Simulation summary

1. C14 ScMn₂ (No. 194): r2SCAN+D3 volume per atom 16.4 Å^3/atom
2. Nowotny–Juza LiZnN: vdW-DF-cx volume per atom 9.7 Å^3/atom; vs measured: volume 9.67 Å³/atom (diffraction)
3. CsTmZnTe₃ (No. 63): revPBE volume per atom 39.0 Å^3/atom; vs measured: volume 34.86 Å³/atom (153 K, diffraction)
4. Pb₂O₃ (No. 14): DFT (LDA) volume per atom 14.9 Å^3/atom; vs measured: volume 15.28 Å³/atom (diffraction)